First-principles data

Within DFT (LDA), MgZn3O4 in I-42m (-0.5% uniaxial strain along [100]) is found to have a calculated band gap of 1.44 eV. In the lab, MgZn3O4 (alloy, P63mc) shows a band gap of 3.83 eV (film, optical absorption).
Within DFT (LDA), AgAuCs₃I in I4/mmm, tetragonal (remark: doubtful: it includes the strain energy of another functional's geometry) is found to have a formation energy of -0.57 eV per atom.
Within hybrid DFT (HSE06), Ag₂HgSe₃SiTe in Cm, monoclinic is found to have a formation energy of -0.32 eV per atom.
Within DFT (PBEsol), AgLuSSe in R3̄m, rhombohedral (+3% biaxial strain in the (11-20) plane) is found to have an energy relative to the unstrained structure of 7.361 meV atom⁻¹ and a ⟨σ_∥⟩ (tension positive) of 1.766 GPa.
Within DFT (r2SCAN), BeMg₇Se₈ in P3m1, trigonal is found to have a lattice thermal conductivity (κ_xx + κ_yy + κ_zz)/3 at room temperature of 13.89 W m⁻¹ K⁻¹, a κ_L (⊥ c, 300 K) of 13.50 W m⁻¹ K⁻¹, a phonon thermal conductivity along the c-axis at room temperature of 14.69 W m⁻¹ K⁻¹ and a Tr(κ_L)/3 at room temperature with zero isotopic mass variance of 14.90 W m⁻¹ K⁻¹.
Na2LaBiTeS3 in Pm (+0.5% uniaxial strain along [001]) was studied in DFT (r2SCAN), where its lattice parameter a equals 7.338 Å, its length of lattice vector b equals 4.233 Å, its lattice parameter c equals 7.446 Å, its density equals 4.745 g cm⁻³, its average nearest-neighbor distance ⟨d_NN⟩ equals 2.877 Å and its shortest Bi–X distance (X in the first shell) equals 2.812 Å.
Au₃Zn in Cmmm, orthorhombic was studied in DFT (r2SCAN), where its formation energy equals -0.10 eV per atom.
PtV in Pm3̄m, cubic was studied in BLYP, where its N(E) within ~0.2 eV of E_F equals 1.738 states/eV per atom and its largest on-site spin moment equals 1.832 μB.
Within evGW0@r2SCAN, AlN₅Sc₂Y₂ in R3̄m, rhombohedral is found to have a calculated band gap of 0.96 eV.
Mg₂O₄Zr in Imma, orthorhombic was studied in DFT (r2SCAN), where its mean atomic volume equals 11.8 Å³/atom.
mercuric telluride in F4̄3m, cubic (-1.5% uniaxial strain along [110], other dimensions held) was studied in DFT (r2SCAN), where its average nearest-neighbor distance ⟨d_NN⟩ equals 2.834 Å, its shortest Te–X distance (X in the first shell) equals 2.834 Å and its maximum first-shell bond length around tellurium equals 2.836 Å.
Within PET-OMAD-S (machine-learned potential), Cu₂Y₃ in Cmmm, orthorhombic is found to have a mean atomic volume of 23.1 Å³/atom.
AgAuZn₂Zr₂ in P6̄m2, hexagonal (at 2.5 GPa) was studied in HISS, where its N(E) within ~0.2 eV of E_F equals 0.512 states/eV per atom.
Within HSEsol, As₇Ge₄N in R3, rhombohedral (on the lattice of Si4As7N) is found to have a calculated band gap of 0.00 eV.
Within DFT (r2SCAN), vanadium(II) oxide in R3̄m, rhombohedral is found to have a lattice parameter a of 2.644 Å, a lattice parameter c of 8.629 Å, a density of 6.386 g cm⁻³ and an average nearest-neighbor distance ⟨d_NN⟩ of 2.097 Å. Experiment gives VO (rock-salt, Fm-3m) a density of 5.758 g/cm³ (287 K).
CaBiS2Br in C2/m was studied in MACE-MPA-0 (machine-learned potential), where its mean atomic volume equals 28.2 Å³/atom.